Computed values

GLLB-SC run on rhombohedral double perovskite BiBa₂SbO₆, (0001)-plane biaxial strain: -2% finished: calculated minimum direct band gap = 4.281 eV
MN12-SX run on AgBiOSe [P4/nmm], -1.5% biaxial strain in the (110) plane finished: calculated minimum direct band gap = 1.391 eV
DD-r2SCANH run on Cd2HgZn2Se5 [R3m], on the lattice of Cd2HgZn2S5 finished: calculated minimum direct band gap = 1.619 eV
DFT-r2SCAN run on tellurium trioxide [P6₃22, #182] (remark: doubtful) finished: calculated minimum direct band gap = 1.098 eV
DFT-HSE06 run on TiSiC2 [P-4m2], at 6 GPa finished: calculated minimum direct band gap = 1.533 eV
vdW-DF3-opt1 run on NaIBr₂ [P6₃/mmc, #194] finished: calculated minimum direct band gap = 0.905 eV
DFT-HSE06 run on BaCaAuSb [F-43m] finished: calculated minimum direct band gap = 1.244 eV
DFT-PBEsol run on Al₄NP₂As [Pmm2, #25], uniaxially strained by -0.5% along [001] finished: calculated minimum direct band gap = 0.801 eV
GW (G0W0@r2SCAN) run on Sn₃TiS₆Se₂ [R3̄m, #166] finished: calculated minimum direct band gap = 1.318 eV
mBJ run on GaAl₂N₃ (gallium aluminum nitride) [P3m1, #156], (0001)-plane biaxial strain: -1% finished: calculated minimum direct band gap = 4.085 eV [observed: GaAl2N3 (alloy, P63mc): band gap = 4.87 eV (film, optical transmittance and reflectance)]
DFT-HSE06 run on GeBi2Te4 [R3m] finished: calculated minimum direct band gap = 0.680 eV [observed: GeBi2Te4 (R-3m): band gap = 0.2 eV]
DD-RSH-CAM run on CuScGeS4 [I-4] finished: calculated minimum direct band gap = 3.563 eV